Compound  Space group  Case  Method  Theoretical band gap [eV]  experimental value
ordered GaAs$_{0.75}$Sb$_{0.25}$  I$\bar{4}$2m, no. 121  constrained to the In$_{4}$As$_{3}$Sb lattice  DFT-LDA  0.00  GaAs0.75Sb0.25 (alloy, F-43m): band gap 1.08 eV (film, 300 K, photoemission)
NaSrAs  P$\bar{6}$2m, no. 189  -  DFT-LDA  0.78  -
LiBaF$_{3}$  Pm$\bar{3}$m, no. 221  at p = 4 GPa  PBE0@PBE  9.75  LiBaF3 (Pm-3m) at ambient pressure: band gap 9.8 eV
nickeline (NiAs)  -  uniaxially strained by +1.5% along [0001]  GGA-PBE  0.00  unstrained NiAs (niccolite, P63/mmc): band gap 0 eV (metallic, no gap)
V$_{3}$S$_{2}$  R32, no. 155  -  GGA-PBE  0.00  -
ThCr2Si2-type BaPd2As2  I4/mmm  -  optB86b-vdW  0.00  band gap 0 eV (a metal, no gap)
cubic spinel ZnIn$_{2}$S$_{4}$  -  -  HSE06@PBE  2.36  band gap 2.4 eV (spinel, 80 K, photoluminescence and resonant Raman)
RuIrSi$_{2}$  P4/mmm, no. 123  -  GGA-PBEsol  0.00  -
cubic SrF$_{2}$  Fm$\bar{3}$m, no. 225  -  DFT-LDA  7.00  -
parascandolaite (KMgF$_{3}$)  -  constrained to the RbMgF$_{3}$ lattice  GGA-PBEsol  6.73  -
LaAuGe  P63mc  +0.75% biaxial strain in the (0001) plane  GGA-PBEsol  0.00  -
NaAlSi  P4/nmm, no. 129  -  GGA-PBEsol  0.00  band gap 0 eV (a metal, no gap)
ordered Sc$_{0.5}$Al$_{0.5}$N  P3m1, no. 156  +0.8% isotropic strain within the (0001) plane  PW91  3.20  -
wurtzite BP  P63mc  +2.4% biaxial strain in the (11-20) plane, other dimensions held  GW (G0W0@PBE)  1.72  unstrained BP (F-43m): band gap 2.0 eV (298 K)
AlB$_{2}$N$_{2}$P  I$\bar{4}$m2, no. 119  +2.4% isotropic strain within the (001) plane  GGA-PBEsol  0.92  -
3C-SiC  F-43m  -0.5% biaxial strain in the (001) plane  GFN1-xTB (tight binding)  1.90  unstrained SiC (β, sphalerite, F-43m): band gap 2.3 eV (298 K)
GaAs  -  -1.5% isotropic strain within the (111) plane  r2SCAN+rVV10  1.10  unstrained GaAs (F-43m): band gap 1.43 eV (bulk)
BN  F$\bar{4}$3m, no. 216  at p = 2 GPa  GW (G0W0@PBE)  6.06  BN (cubic, F-43m) at ambient pressure: band gap 6.0 eV
Cu$_{2}$O  Pn$\bar{3}$m, no. 224  at p = 8 GPa  r²SCAN  0.90  Cu2O (Pn-3m) at ambient pressure: band gap 2.2 eV (0 K)
α-alane (AlH$_{3}$)  -  +0.75% isotropic strain within the (0001) plane  HSE06@PBE  3.61  unstrained AlH3 (R-3c): optical gap 3.72 eV (powder, UV-vis diffuse reflectance absorption edge)
B4 MgSe  -  -  PBE0@PBE  4.26  MgSe (zinc blende, F-43m): band gap 4.05 eV (300 K)
zinc-blende BAs  -  +2.25% isotropic strain within the (001) plane  HSE  1.41  unstrained BAs (zincblende, F-43m): band gap 1.83 eV (single crystal, UV-Vis transmission)
GaBNAs  P$\bar{6}$m2, no. 187  -0.5% isotropic strain within the (0001) plane  DFT-LDA  0.00  -
SnZrSe$_{4}$  I$\bar{4}$, no. 82  constrained to the SnGeSe$_{4}$ lattice  MS2  1.32  -
zinc-blende AlP  F$\bar{4}$3m, no. 216  -  HSE  2.37  band gap 2.41 eV (adamantine, 300 K)
graphite (C)  P6$_{3}$/mmc, no. 194  at p = 2 GPa  GFN1-xTB (tight binding)  0.00  C (graphite, P63/mmc) at ambient pressure: band gap 0.0 eV (0 K)
B$_{3}$N$_{2}$P  I$\bar{4}$m2, no. 119  -2% isotropic strain within the (100) plane  HSE06@PBE  1.98  -
CuAu-ordered InGaP2  P-4m2  +3% biaxial strain in the (001) plane, other dimensions held  HSE06@PBE  1.39  unstrained InGaP2 (phase not stated): band gap 1.8 eV
AlBNP  P3m1, no. 156  -  GGA-PBEsol  1.12  -
YScSb$_{2}$  P4/mmm, no. 123  -  GGA-PBEsol  0.00  -
ordered Ga$_{0.25}$Al$_{0.75}$As  P$\bar{4}$3m, no. 215  constrained to the InAl$_{3}$As$_{4}$ lattice  HSE06+D3(BJ)  1.73  unstrained Ga0.25Al0.75As (alloy, F-43m): band gap 2.0 eV (300 K, indirect, Schottky barrier photoresponse)
Ta$_{2}$Mo$_{3}$  R$\bar{3}$m, no. 166  -  optB88-vdW  0.00  -